Calculated properties

crystal & space group & system & method & remark & result & observed \\
\hline
PbHg$_2$MgTe$_4$ & I$\bar{4}$ & lattice parameters set to CdHg$_2$MgTe$_4$ values & DFT-LDA & - & calculated band gap 0.7 eV & - \\
ScNbCo$_4$ & F$\bar{4}$3m & - & SCAN & - & density of states within about 0.2 eV of the Fermi level 1.241 states/eV per atom & - \\
PtAu$_2$Cu$_4$ & I4/mmm & - & r²SCAN & - & energy of formation 0.0 eV per atom & - \\
Sc2SSe2 & Immm & - & HSE12 & - & calculated smallest direct gap 2.196 eV & - \\
CaB$_2$SiO$_6$ & R$\bar{3}$ & - & GGA-PBEsol & doubtful & hole mass (harmonic mean over directions) 2.864 m_e & - \\
CaLaRhPd & C2 & - & r2SCAN+SOC & - & calculated band gap 0.0 eV & - \\
RbVI3 & P63/mmc & - & LDA+U & not the ground state & volume 35 Å³ per atom & RbVI3 (P63cm): volume = 37.76 Å³/atom (diffraction) \\
ordered Sn$_{0.125}$Ge$_{0.625}$Si$_{0.25}$ & Cmm2 & (001) in-plane biaxial strain of +4.5% & PET-OMat-S (machine-learned potential) & without LO-TO splitting & top optical phonon 338 cm⁻¹ & - \\
KBaSb & F$\bar{4}$3m & - & HSE & - & bulk modulus 20 GPa & - \\
Cd$_4$BeS$_4$Se & R3m & - & r2SCAN0+SOC & - & volume 24 Å³ per atom & - \\
CaGaAsO & P6$_3$mc & lattice parameters set to CaAlAsO values & r²SCAN & - & static permittivity 13 & - \\
Hf3N4 & C2/m & -1.5% biaxial strain in the (001) plane & r²SCAN & doubtful & static permittivity 38 & Hf3N4 (amorphous): static permittivity = 30 (film, grown by atomic layer deposition) \\
Ag$_2$HgSiSe$_4$ & I$\bar{4}$2m & [110], [001] shear strain component = +2.25% & r²SCAN & - & energy relative to the unstrained cell 0.696 meV/atom; shear stress 0.390 GPa & - \\
FrInO$_2$ & I$\bar{4}$2d & +2% [100] uniaxial strain, lateral dimensions fixed & r²SCAN & without LO-TO splitting & top optical phonon 678 cm⁻¹ & - \\
Li4TiS4 & I-42m & - & SevenNet-l3i5 (machine-learned potential) & - & volume 21 Å³ per atom & - \\
Y4CS2 & Cmmm & - & HSE03 & - & calculated band gap 0.0 eV & - \\
L12 Au$_3$Cu & - & - & GGA-PBEsol & - & mean Fermi velocity 8.201 10⁵ m/s & - \\
ThCr2Si2-type BaRu$_2$As$_2$ & - & - & WC & - & density of states within about 0.2 eV of the Fermi level 0.347 states/eV per atom & - \\
Mg$_4$GaSn & P4/mmm & - & vdW-DF2 & - & density of states within about 0.2 eV of the Fermi level 0.370 states/eV per atom & - \\
VTe$_2$ & P6$_3$mc & - & r2SCAN+D3(BJ) & - & volume 26 Å³ per atom & VTe2 (C2/m): volume = 24.47 Å³/atom (diffraction) \\
CaYCuSi & F$\bar{4}$3m & - & HSE & - & calculated band gap 0.0 eV & - \\
FrAgCu$_2$Se$_2$ & C2/m & (010) in-plane biaxial strain of -1% & r²SCAN & - & lowest optical phonon at the zone centre (negative if imaginary) 44.10 cm⁻¹; mean electronic relative permittivity 4.833; long-wavelength refractive index (mean over directions) 2.199 & - \\
TaNb$_2$Rh$_3$ & P4/mmm & - & vdW-DF-cx & - & density of states within about 0.2 eV of the Fermi level 0.796 states/eV per atom & - \\
AlPS$_2$Se$_2$ & C2 & - & DD-RSH-CAM & - & calculated smallest direct gap 3.359 eV & - \\
CsPbO6I & P312 & at 10 GPa & DFT-LDA & - & mean electronic relative permittivity 3.656; long-wavelength refractive index (mean over directions) 1.912 & - \\
two-layer pseudowollastonite (CaSiO$_3$) & - & (001) in-plane biaxial strain of +2% & r²SCAN & - & lowest optical phonon at the zone centre (negative if imaginary) 60.23 cm⁻¹; mean electronic relative permittivity 2.693; long-wavelength refractive index (mean over directions) 1.641 & unstrained CaSiO3 (pseudowollastonite, C2/c): refractive index = 1.611 (at 589 nm) \\
CsRbTe & P4/nmm & - & PET-MAD-S 1.6 (machine-learned potential) & - & lowest optical phonon at the zone centre (negative if imaginary) 42.09 cm⁻¹ & - \\
PdAuAgIn & I$\bar{4}$m2 & - & HISS & without LO-TO splitting & top optical phonon 163 cm⁻¹ & - \\
WFe$_2$Ni & P4/mmm & - & PBEsol+DMFT & - & largest lasting moment of a d shell in the paramagnet 0.638 μB; largest instantaneous moment of a d shell 1.883 μB; mass enhancement of the quasiparticles 1.863 & - \\
TaTi$_3$Si$_2$Ge$_2$ & Pm & - & r2SCAN+D3(BJ) & - & density of states within about 0.2 eV of the Fermi level 0.507 states/eV per atom & - \\
ScYN2 & Pmmn & - & r²SCAN & doubtful & mean electron mass 0.22 electron masses & - \\
ordered In$_{0.5}$Al$_{0.5}$Se & C2/c & - & r²SCAN & - & energy of formation -0.8 eV per atom & - \\